Relaxed structures from a DFT study of interstitial Na in PbZrO3 (Pbam)

They can include metastable forms and reference structures, such as a clean host or a free molecule. Learned potentials proposed many of the starting structures, and made any amorphous part.

A periodic cell (NaO48Pb16Zr16, charge +1), relaxed in r2SCAN with forces of up to 0.27 eV/Å left:
81
Lattice="-5.9157 0 8.2202 5.9157 0 8.2202 0 11.8259 0" pbc="T T T"
O -0.178 9.018 1.822
O 0.186 2.846 1.895
Zr 1.423 4.51 2.024
Zr -1.43 7.418 2.063
O -0.001 5.949 2.183
O -0.017 0.018 2.397
Na 2.953 0.016 4.109
Pb 0.913 1.842 4.107
O -1.382 1.863 4.108
O 1.602 4.144 4.109
Pb -1.814 4.521 4.103
Pb 1.824 7.428 4.112
O -1.65 7.757 4.109
O 1.458 10.131 4.108
Pb -1.122 10.455 4.109
O -0.017 0.018 5.821
O -2.952 5.913 5.782
O 2.961 5.916 5.766
O -2.956 0.001 5.983
O 0.007 5.956 6.033
Zr -1.567 1.468 6.177
Zr 4.43 1.501 6.218
Zr 1.422 4.509 6.193
Zr -1.43 7.417 6.155
Zr 1.484 10.343 6.219
Zr -4.358 10.371 6.177
O 2.958 0.006 6.266
O 0.182 2.847 6.323
O -2.792 3.087 6.448
O 3.133 3.101 6.413
O -3.144 8.741 6.431
O 2.765 8.732 6.404
O -0.18 9.021 6.391
Pb 1.256 1.51 8.121
Pb 4.654 10.338 8.136
O -1.152 1.148 8.187
Pb -1.742 4.396 8.198
Pb 4.171 4.392 8.236
O -4.132 4.809 8.214
O 1.784 4.809 8.221
O -1.788 7.043 8.214
O 4.127 7.04 8.223
Pb -4.176 7.446 8.201
Pb 1.738 7.444 8.24
O -4.771 10.686 8.186
O 1.143 10.686 8.25
O 4.763 1.15 8.25
Pb -4.662 1.511 8.314
Pb -1.261 10.336 8.305
O 0.166 2.832 10.035
O -2.78 3.103 10.022
O 3.129 3.092 9.995
O -3.146 8.737 10.032
O 2.777 8.745 10.002
O -0.196 9.003 10.115
O -2.959 0.008 10.171
Zr -1.484 1.501 10.219
Zr -1.428 7.336 10.244
Zr -4.433 10.343 10.219
Zr 4.35 1.467 10.259
Zr 1.424 4.426 10.281
Zr 1.558 10.371 10.26
O -0.001 5.899 10.4
O 2.957 0.004 10.454
O 0.02 0.006 10.624
O -2.959 5.92 10.671
O 2.958 5.919 10.655
Pb 1.127 1.38 12.329
O -1.462 1.723 12.328
O 1.642 4.087 12.328
Pb -1.83 4.417 12.326
Pb 1.812 7.332 12.333
O -1.604 7.699 12.329
Pb -0.926 10.006 12.33
O 1.369 9.975 12.328
O 0.021 0.006 14.032
O 0.004 5.903 14.257
Zr 1.425 4.425 14.374
Zr -1.428 7.336 14.414
O -0.199 9.005 14.542
O 0.165 2.834 14.621

A periodic cell (NaO48Pb16Zr16, charge -1), relaxed in r2SCAN with forces of up to 0.17 eV/Å left:
81
Lattice="-5.9157 0 8.2202 5.9157 0 8.2202 0 11.8259 0" pbc="T T T"
O -0.136 8.956 1.758
Zr 1.443 4.461 2.005
O 0.146 2.864 2.063
Zr -1.403 7.374 2.066
O 0.049 5.939 2.205
O -0.12 11.727 2.281
O -1.503 1.635 4.099
Pb 0.938 1.823 4.098
O 1.719 4.089 4.097
Pb -1.821 4.463 4.081
Pb 1.868 7.396 4.105
O -1.597 7.731 4.1
O 1.456 10.13 4.101
Pb -1.182 10.4 4.101
O -2.911 5.897 5.781
O 2.994 5.88 5.772
O -0.11 11.733 5.924
O 0.068 5.957 5.996
O 0.135 2.873 6.129
Zr -1.401 7.371 6.132
Zr -1.524 1.443 6.218
Zr 1.447 4.458 6.189
Zr 1.503 10.317 6.207
O 2.868 0.072 6.3
O -3.137 8.745 6.321
O -3.098 0.17 6.402
O -2.788 3.091 6.449
O 2.756 8.694 6.402
O -0.142 8.962 6.445
O 3.137 3.098 6.463
Pb -4.203 7.452 8.139
O -1.1 1.229 8.229
O 4.813 1.213 8.191
Pb -4.471 1.275 8.193
Pb 1.443 1.275 8.214
Pb -1.742 4.356 8.188
Pb 4.173 4.355 8.217
O -4.136 4.81 8.205
O 1.775 4.806 8.213
O -1.795 7.033 8.181
O 4.125 7.032 8.236
Pb -1.215 10.331 8.224
Pb 4.7 10.33 8.187
O -4.766 10.674 8.152
Pb 1.718 7.447 8.275
O 1.154 10.675 8.269
O 2.796 0.196 10.029
O -2.759 3.117 9.967
O 3.147 3.111 9.984
O -3.152 8.706 10.012
O -0.174 8.961 9.958
O -3.058 0.083 10.127
O 2.789 8.754 10.092
Zr 4.393 1.443 10.197
O 0.137 2.867 10.164
Zr -1.432 7.335 10.209
Zr -4.416 10.316 10.213
Zr -1.459 1.502 10.256
Zr 1.428 4.403 10.268
O 0.049 5.94 10.356
Zr 1.529 10.336 10.39
O -2.935 5.892 10.647
O 2.991 5.909 10.638
O 0.013 0.014 10.67
Pb 1.394 1.267 12.298
O -1.672 1.763 12.32
O 1.708 4.148 12.318
Pb -1.793 4.386 12.302
Pb 1.775 7.278 12.329
O -1.553 7.609 12.319
Pb -0.837 9.924 12.319
O 2.295 10.81 12.319
Na -2.904 11.74 12.326
O 0.023 0.021 13.973
Zr 1.531 10.341 14.246
O 0.075 5.959 14.283
Zr -1.457 1.505 14.38
Zr 1.432 4.399 14.367
Zr -1.428 7.33 14.426
O 0.119 2.886 14.49
O -0.178 8.967 14.678

A periodic cell (NaO48Pb16Zr16, atomic moments summing to 0.6 μB), relaxed in r2SCAN with forces of up to 0.25 eV/Å left:
81
Lattice="-5.9157 0 8.2202 5.9157 0 8.2202 0 11.8259 0" pbc="T T T"
O -0.152 8.952 1.775
Zr -1.417 7.369 2.052
Zr 1.493 10.33 2.108
O 0.169 2.802 2.239
O -0.008 5.878 2.207
O -0.129 11.744 2.401
Pb -1.735 4.38 3.923
Pb 1.423 1.572 3.992
O -1.788 1.79 4.118
O 1.76 4.072 4.095
Pb 1.817 7.373 4.142
O -1.596 7.753 4.088
O 1.282 9.974 4.136
Pb -1.183 10.366 4.2
O -2.924 5.902 5.767
O 2.962 5.929 5.814
O -0.059 11.79 5.786
O 0.051 5.923 5.976
O -2.998 11.822 6.028
O 2.864 0.065 6.127
Zr 4.381 1.437 6.131
Zr -1.458 1.482 6.109
Zr -1.414 7.308 6.113
O 0.178 2.803 6.214
Zr 1.433 4.428 6.155
Zr -4.431 4.492 6.165
Zr 1.531 10.363 6.161
O -3.154 8.717 6.269
O 3.178 3.156 6.353
O 2.796 8.764 6.417
O -0.148 8.952 6.388
O -2.835 3.039 6.53
Na -3.051 0.132 8.219
O -1.167 1.258 8.219
Pb 1.23 1.389 8.226
O 4.616 1.484 8.22
Pb -4.933 2.083 8.223
Pb -1.745 4.295 8.214
Pb 4.167 4.307 8.213
O 1.696 4.684 8.216
O -3.987 5.012 8.215
O 4.164 7.061 8.217
O -1.708 7.272 8.215
Pb 1.799 7.417 8.234
Pb -4.155 7.53 8.228
Pb -1.134 9.93 8.231
Pb 4.769 10.251 8.235
O -4.652 10.486 8.216
O 1.14 10.681 8.215
O -2.812 3.06 9.916
O 2.839 8.806 9.989
O -0.105 8.909 10.016
O 3.204 3.179 10.083
O -3.116 8.751 10.148
O 0.214 2.768 10.217
O 2.818 0.106 10.295
Zr 4.378 1.43 10.308
Zr -1.458 1.474 10.328
Zr 1.433 4.436 10.278
Zr -4.438 4.492 10.268
Zr -1.419 7.31 10.33
Zr 1.529 10.357 10.279
O -3.031 0.03 10.412
O 0 5.872 10.448
O 2.932 5.953 10.608
O -0.088 11.757 10.634
O -2.951 5.922 10.662
O -1.768 1.79 12.318
O 1.758 4.069 12.336
O -1.589 7.753 12.348
O 1.283 9.97 12.299
Pb -1.182 10.375 12.283
Pb 1.416 1.583 12.435
Pb 1.816 7.378 12.35
Pb -1.744 4.38 12.486
O -0.103 11.767 14.022
O 0.155 2.828 14.218
O 0.034 5.919 14.22
Zr 1.49 10.335 14.334
Zr -1.412 7.367 14.392
O -0.185 8.982 14.643

A periodic cell (NaO48Pb16Zr16, charge +1), relaxed in r2SCAN with forces of up to 0.19 eV/Å left:
81
Lattice="-5.9157 0 8.2202 5.9157 0 8.2202 0 11.8259 0" pbc="T T T"
O 0.084 2.949 1.853
O -0.23 9.06 1.856
Zr 1.431 4.526 2.12
Zr -1.418 7.391 2.06
Zr 1.492 10.352 2.127
O 0.059 6.005 2.254
O 0.026 0.049 2.435
Pb 1.187 1.458 4.093
O -1.318 1.879 4.099
O 1.647 4.09 4.128
Pb -1.788 4.448 4.097
O -1.637 7.77 4.109
O 1.318 9.977 4.138
Pb -1.185 10.351 4.15
Pb 1.79 7.434 4.172
O 0.033 0.027 5.792
O 2.972 5.919 5.823
O -2.933 5.906 5.864
O -2.957 0.009 6.019
O 2.952 0.015 6.003
O 0.013 5.924 5.98
Zr -1.49 1.491 6.112
Zr -1.432 7.34 6.12
Zr 4.355 1.463 6.182
Zr 1.421 4.465 6.177
Zr 1.558 10.375 6.173
O -0.146 8.972 6.343
O 0.179 2.849 6.425
O -2.783 3.078 6.379
O 3.132 3.108 6.398
O 2.777 8.739 6.381
O -3.136 8.759 6.369
Na -2.987 0.025 8.227
O 4.697 1.236 8.233
O -1.235 1.286 8.228
Pb 1.155 1.553 8.242
Pb -4.858 1.977 8.238
Pb -1.785 4.247 8.238
Pb 4.127 4.397 8.238
O -4.235 4.559 8.227
O 1.764 4.804 8.227
O 4.149 7.099 8.231
O -1.68 7.326 8.23
Pb 1.773 7.438 8.22
Pb -4.132 7.597 8.228
Pb -1.076 9.911 8.226
Pb 4.753 10.336 8.219
O -4.685 10.514 8.23
O 1.213 10.58 8.227
O 0.129 2.89 10.01
O 3.079 3.059 10.024
O -2.817 3.051 10.062
O -3.172 8.727 10.111
O 2.733 8.696 10.104
O -0.18 9.007 10.141
Zr 4.357 1.473 10.293
Zr 1.428 4.454 10.286
Zr -1.422 7.328 10.329
Zr 1.559 10.388 10.277
Zr -1.493 1.497 10.352
O -2.922 11.799 10.434
O 3.013 11.784 10.449
O 0.075 5.978 10.47
O -2.91 5.89 10.589
O 3.008 5.886 10.636
O 0.062 0.057 10.654
Pb 1.785 7.44 12.213
Pb -1.181 10.333 12.249
O 1.65 4.088 12.33
O -1.639 7.767 12.345
O 1.324 9.987 12.315
Pb 1.184 1.469 12.445
O -1.319 1.871 12.363
Pb -1.786 4.431 12.44
O -0.006 0.021 14.034
O -0.004 5.949 14.21
Zr 1.428 4.535 14.345
Zr 1.492 10.342 14.326
Zr -1.424 7.402 14.394
O 0.131 2.906 14.571
O -0.186 9.024 14.62

A periodic cell (NaO48Pb16Zr16, atomic moments summing to 0.6 μB), relaxed in r2SCAN:
81
Lattice="-5.9157 0 8.2202 5.9157 0 8.2202 0 11.8259 0" pbc="T T T"
O -0.02 3.034 1.87
O -0.225 9.052 1.888
Zr 1.406 4.486 2.058
Zr -1.413 7.397 2.057
O 0.114 6.05 2.234
Na 1.514 1.533 2.292
O -0.045 11.808 2.329
Pb -1.153 10.429 3.994
O -1.661 1.77 4.123
O 1.69 4.151 4.109
Pb -1.737 4.423 4.087
Pb 1.802 7.373 4.064
O -1.633 7.751 4.118
O 1.308 10.01 4.115
Pb 1.441 1.536 5.02
O -2.839 5.809 5.827
O 3.025 5.913 5.797
O -0.114 11.751 5.842
O 0.115 6.073 5.982
O 3.07 11.69 6.007
Zr -1.561 1.476 6.149
O -3.021 0.019 6.229
O -0.051 3.059 6.222
Zr 1.411 4.558 6.168
Zr -1.426 7.403 6.155
Zr -4.399 10.277 6.155
Zr 1.522 10.261 6.166
O 3.104 3.076 6.35
O -3.147 8.704 6.383
O 2.747 8.686 6.388
O -0.162 8.992 6.475
O -2.957 2.959 6.563
Pb -4.562 1.396 7.69
O -1.114 1.202 8.215
O 4.598 1.179 8.209
Pb -1.79 4.333 8.228
Pb 4.193 4.295 8.23
O 1.745 4.815 8.208
O -4.151 4.858 8.229
O -1.778 7.076 8.226
O 4.166 7.104 8.226
Pb 1.734 7.41 8.225
Pb -1.235 10.36 8.185
O -4.743 10.556 8.222
O 1.211 10.711 8.217
Pb 1.347 1.397 8.285
Pb -4.17 7.416 8.253
Pb 4.7 10.379 8.276
O -2.84 3.032 10.011
O 3.051 3.054 9.96
O -3.174 8.69 10.095
O 2.717 8.681 10.101
O -0.241 9.082 10.066
O 0.104 2.93 10.153
Zr -1.458 1.463 10.262
Zr 4.396 1.491 10.287
Zr 1.438 4.455 10.273
Zr -1.399 7.374 10.263
Zr -4.372 10.33 10.273
Zr 1.529 10.35 10.276
O -2.889 11.759 10.326
O 0.137 6.045 10.429
O 2.983 11.772 10.415
O 0.05 0.04 10.632
O -2.873 5.883 10.631
O 3.043 5.865 10.653
Pb 1.253 1.501 12.198
O -1.381 1.782 12.327
O 1.688 4.083 12.338
Pb -1.817 4.399 12.341
Pb 1.82 7.375 12.253
O -1.598 7.794 12.324
O 1.304 10.021 12.335
Pb -1.195 10.261 12.289
O 0.162 0.166 14.167
O 0.093 6.021 14.236
Zr -1.48 1.452 14.379
Zr 1.431 4.501 14.368
Zr -1.414 7.393 14.391
O -0.259 9.107 14.545
O 0.094 2.939 14.614

A periodic cell (NaO48Pb16Zr16, atomic moments summing to 0.6 μB), relaxed in r2SCAN:
81
Lattice="-5.9157 0 8.2202 5.9157 0 8.2202 0 11.8259 0" pbc="T T T"
O 0.148 2.871 1.75
O -0.131 8.957 1.864
Zr 1.415 4.437 2.037
O -0.012 5.902 2.17
O 0.071 0.049 2.347
Pb 1.156 1.304 4.117
O -1.324 1.733 4.095
O 1.638 4.111 4.094
Pb -1.821 4.555 4.1
Pb 1.903 7.219 4.074
O -1.69 7.624 4.092
Na -0.207 9.205 4.091
O 1.739 10.214 4.095
Pb -2.147 11.091 4.1
O 2.931 5.941 5.748
O 0.038 0.021 5.835
O -2.969 5.911 5.802
O -0.044 5.873 6.023
Zr 4.407 1.482 6.136
Zr -1.471 1.556 6.224
Zr 1.405 4.44 6.156
Zr -1.446 7.382 6.185
Zr 1.555 10.376 6.174
O 3.012 11.817 6.21
O -0.106 8.934 6.31
O -2.901 11.787 6.316
O 0.179 2.835 6.419
O -2.793 3.083 6.409
O 3.168 3.132 6.375
O -3.136 8.755 6.433
O 2.813 8.761 6.481
Pb -1.362 10.428 8.042
O -1.109 1.117 8.221
O 4.803 1.126 8.186
Pb -4.642 1.52 8.162
Pb 1.285 1.488 8.248
Pb -1.75 4.433 8.216
Pb 4.176 4.427 8.189
O -4.131 4.804 8.21
O 1.785 4.792 8.197
O -1.776 7.023 8.22
O 4.132 7.01 8.19
Pb 1.724 7.444 8.16
Pb -4.199 7.46 8.233
O -4.79 10.703 8.209
O 1.104 10.692 8.201
Pb 4.573 10.41 8.358
O 0.15 2.858 10.015
O -2.795 3.085 9.989
O 3.107 3.067 10.001
O -3.137 8.729 9.956
O 2.756 8.735 9.975
O -0.222 9.051 10.132
O 3.026 11.774 10.085
Zr 4.447 1.557 10.188
Zr 4.473 7.372 10.221
Zr 1.418 10.33 10.202
Zr -4.363 10.386 10.229
O -2.802 11.72 10.233
Zr -1.506 1.504 10.268
Zr 1.404 4.463 10.262
Zr -1.419 7.405 10.252
O 0.001 5.943 10.382
O 2.961 5.899 10.607
O 0.073 0.065 10.683
O -2.955 5.922 10.661
Pb -1.392 10.419 12.219
Pb 1.259 1.439 12.319
O -1.612 1.747 12.31
O 1.655 4.145 12.315
Pb 1.821 7.421 12.303
O -1.691 7.792 12.315
O 1.528 10.021 12.313
Pb -1.824 4.341 12.363
O 0.042 0.044 13.947
O -0.048 5.898 14.235
Zr 1.401 4.468 14.368
Zr -1.423 7.415 14.371
Zr 1.403 10.329 14.417
O 0.172 2.844 14.619
O -0.161 8.987 14.571

A periodic cell (NaO96Pb32Zr32, charge +1), relaxed in r2SCAN:
161
Lattice="0 11.8259 -8.2202 0 -11.8259 -8.2202 -11.8314 0 -8.2202" pbc="T T T"
O -8.834 -0.008 -22.439
O -11.771 0.039 -22.285
O -10.452 -1.826 -20.55
Pb -10.691 1.394 -20.55
O -10.206 4.077 -20.551
O -5.912 0.009 -18.902
O -11.771 0.04 -18.815
O -8.834 -0.009 -18.663
Zr -10.409 -7.388 -18.489
Zr -10.261 -1.442 -18.455
Zr -7.431 1.491 -18.509
Zr -10.413 4.452 -18.509
O -5.719 2.822 -18.256
O -8.691 3.097 -18.252
O -11.634 -9.014 -18.247
O -9.06 -3.091 -18.227
O -6.12 -2.805 -18.247
O -11.669 2.843 -18.224
Pb -10.594 -10.296 -16.453
Pb -7.156 -1.525 -16.451
O -4.776 -1.118 -16.474
Pb -7.67 4.4 -16.458
Pb -10.081 7.43 -16.458
Pb -7.669 -7.426 -16.423
O -10.048 -7.039 -16.434
O -7.702 -4.781 -16.434
Pb -10.081 -4.396 -16.422
O -10.65 -1.158 -16.434
O -7.101 1.163 -16.447
Pb -10.594 1.53 -16.428
Pb -4.68 1.51 -16.412
O -10.048 4.787 -16.447
O -7.702 7.045 -16.447
O -11.666 -8.984 -14.657
O -6.083 -2.836 -14.655
O -8.692 3.094 -14.657
O -9.057 8.737 -14.655
O -8.688 -8.727 -14.628
O -9.06 -3.094 -14.628
O -3.157 -3.094 -14.642
O -11.632 2.811 -14.634
O -2.76 3.099 -14.641
O -0.201 -2.809 -14.542
O -2.957 0.001 -14.47
O -5.719 2.816 -14.542
Zr -7.43 -10.335 -14.372
Zr -10.413 -7.373 -14.372
Zr -4.495 -7.383 -14.375
Zr -7.337 -4.449 -14.371
Zr -10.319 -1.487 -14.372
Zr -4.425 -1.479 -14.448
Zr -7.491 1.446 -14.426
Zr -1.492 1.483 -14.448
Zr -10.408 4.438 -14.392
Zr -4.483 4.487 -14.42
Zr -7.341 7.393 -14.392
Zr -10.261 10.385 -14.425
O -5.906 5.933 -14.256
O -5.913 -5.915 -14.221
O -8.917 0.014 -14.22
O -5.979 -0.033 -14.067
O -8.874 -5.911 -14.01
O -2.961 -5.898 -13.987
O -8.874 5.914 -13.999
O -2.955 5.903 -13.988
Pb -4.741 -10.364 -12.331
O -7.238 -9.958 -12.331
O -4.273 -7.754 -12.33
Pb -7.716 -7.376 -12.331
Pb -1.791 -7.376 -12.331
Pb -10.034 -4.445 -12.33
Pb -4.102 -4.418 -12.329
O -7.544 -4.072 -12.33
O -1.604 -4.111 -12.33
O -10.511 -1.863 -12.33
Pb -0.916 -1.812 -12.33
O -4.48 -1.7 -12.33
Pb -7.057 -1.392 -12.33
Na -2.969 0.011 -12.33
Pb -10.665 1.458 -12.33
O -1.442 1.705 -12.33
O -7.302 1.831 -12.33
Pb -5.01 1.826 -12.331
O -10.195 4.088 -12.33
O -4.316 4.12 -12.331
Pb -1.817 4.423 -12.331
Pb -7.743 4.478 -12.331
Pb -10.007 7.355 -12.33
Pb -4.127 7.382 -12.33
O -7.555 7.741 -12.33
O -4.589 9.975 -12.33
Pb -7.086 10.372 -12.33
O -8.874 -5.912 -10.65
O -2.961 -5.899 -10.674
O -8.874 5.913 -10.661
O -2.955 5.902 -10.672
O -5.979 -0.033 -10.595
O -5.913 -5.914 -10.439
O -0.012 -5.927 -10.406
O -8.916 0.013 -10.44
O -5.906 5.934 -10.405
O -0.004 5.919 -10.439
Zr -1.535 -10.356 -10.292
Zr -4.496 -7.383 -10.285
Zr -7.337 -4.449 -10.289
Zr -10.32 -1.487 -10.288
Zr -7.342 7.393 -10.269
Zr -1.423 7.387 -10.285
Zr -4.384 10.36 -10.292
Zr -1.436 -4.48 -10.242
Zr -4.425 -1.478 -10.212
O -2.958 0.001 -10.19
Zr -7.49 1.446 -10.235
Zr -1.493 1.483 -10.212
Zr -4.483 4.486 -10.241
O -0.202 -2.808 -10.118
O -5.72 2.816 -10.119
O -2.758 -8.722 -10.023
O -9.063 -3.095 -10.033
O -3.16 -3.095 -10.02
O -6.085 -2.835 -10.007
O -8.695 3.092 -10.002
O -2.762 3.097 -10.018
O -3.164 8.723 -10.027
O -0.202 9.01 -10.036
O -1.143 -10.705 -8.254
Pb -1.721 -7.447 -8.226
O -4.133 -7.039 -8.227
O -1.786 -4.781 -8.214
Pb -4.197 -4.375 -8.213
Pb -7.157 -1.526 -8.208
Pb -1.239 -1.505 -8.246
O -10.65 -1.158 -8.226
O -4.776 -1.119 -8.186
O -1.143 1.121 -8.187
O -7.1 1.163 -8.213
Pb -4.68 1.51 -8.249
Pb -1.722 4.379 -8.215
O -4.133 4.787 -8.213
O -1.785 7.045 -8.226
Pb -4.196 7.45 -8.226
Pb -1.239 10.321 -8.194
O -3.161 -3.101 -6.415
O -6.118 -2.806 -6.413
O -0.199 -2.817 -6.404
O -5.716 2.82 -6.405
O -2.756 3.106 -6.416
Zr -1.422 -4.439 -6.155
Zr -1.435 7.346 -6.198
Zr -4.384 -1.466 -6.148
Zr -1.535 1.47 -6.148
O -0.004 -5.907 -6.001
O -2.959 0.002 -6.024
O -0.011 5.899 -6.034
O -5.912 0.008 -5.759
O -0.006 -0.004 -5.759
O -1.645 -4.068 -4.11
Pb -1.176 -1.458 -4.11
O -1.331 1.855 -4.11
O -0.006 -0.003 -2.461
O -2.959 0.001 -2.196

A periodic cell (NaO96Pb32Zr32, charge -1), relaxed in r2SCAN:
161
Lattice="0 11.8259 -8.2202 0 -11.8259 -8.2202 -11.8314 0 -8.2202" pbc="T T T"
Zr -10.292 -1.466 -22.52
O -11.793 0.036 -22.257
O -9.582 -0.996 -20.552
Pb -10.518 1.258 -20.554
O -10.171 4.127 -20.55
O -5.987 -0.039 -18.869
O -11.789 0.039 -18.843
O -11.824 -5.917 -18.592
Zr -10.292 -1.464 -18.58
Zr -10.42 -7.417 -18.48
Zr -7.453 1.48 -18.474
Zr -10.425 4.43 -18.51
O -9.078 -3.092 -18.329
O -11.684 2.848 -18.261
O -5.722 2.795 -18.346
O -6.09 -2.846 -18.214
O -8.931 0.111 -18.25
O -8.688 3.126 -18.234
Pb -7.166 -1.491 -16.461
O -10.68 -1.151 -16.451
O -4.791 -1.084 -16.468
Pb -10.543 1.38 -16.503
O -10.058 4.805 -16.452
Pb -10.541 -10.449 -16.376
Pb -7.693 -7.413 -16.444
O -10.058 -7.023 -16.429
O -7.715 -4.762 -16.442
Pb -10.102 -4.39 -16.447
O -7.028 1.214 -16.414
Pb -4.642 1.459 -16.397
Pb -7.694 4.411 -16.439
O -7.714 7.065 -16.439
Pb -10.101 7.435 -16.432
O -10.681 10.676 -16.429
O -3.164 -3.105 -14.669
O -6.07 -2.864 -14.686
O -8.694 3.097 -14.664
O -11.678 -8.983 -14.613
O -8.68 -8.693 -14.64
O -9.057 -3.08 -14.625
O -2.741 3.135 -14.634
O -9.072 8.739 -14.554
O -3.052 0.073 -14.477
O -11.658 2.816 -14.542
O -5.696 2.793 -14.488
Zr -7.453 -10.347 -14.408
Zr -10.426 -7.396 -14.371
Zr -4.505 -7.403 -14.379
Zr -7.342 -4.448 -14.374
Zr -10.327 -1.488 -14.391
Zr -4.433 -1.488 -14.447
Zr -7.487 1.455 -14.409
Zr -1.501 1.486 -14.413
Zr -10.42 4.411 -14.402
Zr -4.486 4.468 -14.419
Zr -7.349 7.379 -14.378
O -8.958 0.047 -14.295
O -11.827 5.905 -14.29
O -5.918 -5.92 -14.221
O -5.91 5.92 -14.236
O -6.026 -0.077 -14.076
O -8.877 -5.899 -14.003
O -2.983 -5.908 -13.994
O -8.861 5.89 -14.044
O -2.986 5.924 -13.97
Pb -4.779 -10.361 -12.334
O -7.409 -10.083 -12.33
O -4.24 -7.767 -12.33
Pb -7.745 -7.397 -12.335
Pb -1.801 -7.413 -12.332
Pb -10.033 -4.463 -12.329
Pb -4.099 -4.458 -12.328
O -1.552 -4.219 -12.33
O -7.522 -4.062 -12.33
Pb -0.799 -1.955 -12.328
O -10.523 -1.825 -12.33
O -4.565 -1.713 -12.33
Pb -7.063 -1.388 -12.329
Na -2.867 -0.151 -12.33
Pb -10.717 1.476 -12.331
O -1.577 1.724 -12.33
O -7.305 1.792 -12.331
Pb -4.944 1.777 -12.33
O -10.174 4.099 -12.331
O -4.277 4.086 -12.33
Pb -1.821 4.374 -12.332
Pb -7.753 4.502 -12.331
Pb -10.104 7.329 -12.327
Pb -4.139 7.353 -12.327
O -7.553 7.694 -12.33
O -4.449 10.003 -12.33
Pb -7.189 10.364 -12.328
O -8.875 -5.9 -10.655
O -2.981 -5.911 -10.667
O -2.984 5.922 -10.69
O -6.025 -0.075 -10.584
O -8.86 5.888 -10.617
O -5.913 -5.915 -10.439
O -8.957 0.046 -10.366
O -5.909 5.922 -10.425
O -0.002 5.922 -10.435
Zr -1.539 -10.359 -10.269
Zr -4.506 -7.404 -10.282
Zr -7.341 -4.45 -10.286
Zr -10.328 -1.488 -10.269
Zr -7.487 1.455 -10.252
Zr -7.349 7.379 -10.281
Zr -1.436 7.375 -10.289
Zr -4.401 10.354 -10.305
Zr -1.451 -4.501 -10.215
Zr -4.433 -1.487 -10.212
O -3.051 0.072 -10.183
Zr -1.502 1.486 -10.247
O -5.699 2.794 -10.175
Zr -4.486 4.467 -10.241
O -11.662 2.819 -10.121
O -2.759 -8.711 -10.031
O -9.06 -3.083 -10.037
O -3.168 -3.109 -9.993
O -6.075 -2.86 -9.972
O -0.198 -2.861 -9.96
O -8.696 3.096 -9.998
O -2.745 3.132 -10.024
O -3.151 8.742 -9.976
O -0.202 8.989 -10.033
Pb -4.643 1.458 -8.263
O -1.162 -10.678 -8.237
Pb -1.712 -7.473 -8.228
O -4.16 -7.073 -8.229
O -1.805 -4.843 -8.195
Pb -4.227 -4.378 -8.205
Pb -7.165 -1.497 -8.199
Pb -1.231 -1.53 -8.238
O -4.791 -1.083 -8.192
O -1.162 1.147 -8.203
O -7.03 1.217 -8.246
Pb -1.711 4.353 -8.214
O -4.161 4.753 -8.211
O -1.805 6.984 -8.245
Pb -4.226 7.448 -8.233
Pb -1.233 10.297 -8.201
O -3.146 -3.08 -6.467
O -0.195 8.964 -6.479
O -6.085 -2.85 -6.448
O -0.197 -2.841 -6.41
O -8.943 0.122 -6.411
O -2.754 3.119 -6.408
O -5.718 2.791 -6.312
Zr -1.436 -4.45 -6.151
Zr -1.539 1.466 -6.171
Zr -1.45 7.326 -6.225
Zr -4.401 -1.474 -6.135
O -0.005 -5.907 -6.006
O -3.036 0.059 -6.048
O -5.991 -0.042 -5.793
O -0.05 -0.028 -5.78
O -1.657 -4.055 -4.11
Pb -1.187 -1.454 -4.107
O -1.383 1.813 -4.11
O -0.049 -0.026 -2.441
O -3.03 0.054 -2.17
